First-principles data

Task: estimate the hybrid DFT (HSE06) result for ordered Hg0.5Zn0.5S in P3m1, #156.
Answer: cell volume per atom 22.9 Å^3/atom

Q: What does r2SCAN+rVV10 give for Zn3BeTe4 in I-42m, #121?
A: The cell volume per atom is 26.6 Å^3/atom.

Q: What does r2SCAN+U give for NbV3O8 in Amm2, #38?
A: The cell volume per atom is 10.5 Å^3/atom.

Q: What does DFT (r2SCAN) give for BaSrLuBiO6 in Pc?
A: The cell volume per atom is 15.0 Å^3/atom.

Q: What does DFT (r2SCAN) give for ordered Hf0.75Ti0.25O2 in P-1, #2?
A: The cell volume per atom is 11.1 Å^3/atom.

Task: estimate the r2SCAN+rVV10 result for K2AgTaTe4 in Fddd, #70.
Answer: cell volume per atom 35.8 Å^3/atom

Task: estimate the r2SCAN+rVV10 result for ScInTe3 in R3m, #160.
Answer: cell volume per atom 30.9 Å^3/atom

Q: What does DFT (r2SCAN) give for Nb4BeC2 in Cmcm, #63?
A: The cell volume per atom is 13.1 Å^3/atom.

Q: What does r2SCAN+rVV10 give for LaTh in P4/mmm, #123?
A: The cell volume per atom is 32.7 Å^3/atom.

Q: What does DFT (r2SCAN) give for Ru2CuAl3 in P-3m1?
A: The cell volume per atom is 13.1 Å^3/atom.

Q: What does r2SCAN+rVV10 give for CsNa2AsO4 in P21/m, #11?
A: The cell volume per atom is 16.7 Å^3/atom.

Task: estimate the DFT (r2SCAN) result for Cs2AuHg in Amm2, #38.
Answer: cell volume per atom 44.6 Å^3/atom

Q: What does r2SCAN+rVV10 give for SrRhBi2 in Immm?
A: The cell volume per atom is 27.1 Å^3/atom.

Task: estimate the r2SCAN+rVV10 result for Hf2CSb in P63/mmc, #194.
Answer: cell volume per atom 17.2 Å^3/atom

Task: estimate the DFT (r2SCAN) result for LiRuF6 in R-3, #148.
Answer: cell volume per atom 12.3 Å^3/atom

Task: estimate the DFT (r2SCAN) result for LaBiSe in P4/nmm, #129.
Answer: cell volume per atom 29.8 Å^3/atom

Task: estimate the DFT (r2SCAN) result for KGdS4 in P4/nbm, #125.
Answer: cell volume per atom 23.6 Å^3/atom

Q: What does DFT (PBEsol) give for Ni2Zn2Ge in P-3m1, #164?
A: The cell volume per atom is 13.3 Å^3/atom.

Task: estimate the DFT (r2SCAN) result for CaDyScSe4 in Pnma, #62.
Answer: cell volume per atom 25.4 Å^3/atom

Task: estimate the DFT (r2SCAN) result for chalcopyrite Ga0.5Al0.5As.
Answer: cell volume per atom 22.8 Å^3/atom

Task: estimate the r2SCAN+rVV10 result for ordered HgSe0.5S0.5 in P-4m2, #115.
Answer: cell volume per atom 27.3 Å^3/atom

Q: What does r2SCAN+rVV10 give for Ag2CdSiSeS3 in Pmn21, #31?
A: The cell volume per atom is 22.7 Å^3/atom.

Q: What does rev-vdW-DF2 give for BaRh in P63/mmc, #194?
A: The cell volume per atom is 34.0 Å^3/atom.

Task: estimate the r2SCAN+U result for Cs4FeO3 in P-1, #2.
Answer: cell volume per atom 26.8 Å^3/atom

Q: What does DFT (r2SCAN) give for Sc4SbS3 in P63/mmc, #194?
A: The cell volume per atom is 19.4 Å^3/atom.

Task: estimate the DFT (PBEsol) result for Ag4SiO4 in P42/n, #86.
Answer: cell volume per atom 14.1 Å^3/atom
Measurements on it find a volume of 14.75 Å³/atom (diffraction).

Task: estimate the DFT (r2SCAN) result for rock salt YP.
Answer: cell volume per atom 22.9 Å^3/atom
In the lab, YP (Fm-3m) shows a volume of 22.57 Å³/atom (diffraction).

Task: estimate the r2SCAN+rVV10 result for Ti4GaC2 in P63/mmc, #194.
Answer: cell volume per atom 13.3 Å^3/atom

Task: estimate the DFT (r2SCAN) result for CaAg3Ga2 in Cmmm, #65.
Answer: cell volume per atom 19.5 Å^3/atom

Q: What does DFT (r2SCAN) give for Ti3Si2 in P4/mbm, #127?
A: The cell volume per atom is 15.1 Å^3/atom.

Task: estimate the DFT (r2SCAN) result for Ga2SiO5 in I41/amd, #141.
Answer: cell volume per atom 10.8 Å^3/atom

Task: estimate the DFT (r2SCAN) result for Zr2Cd3 in I4/mmm.
Answer: cell volume per atom 21.4 Å^3/atom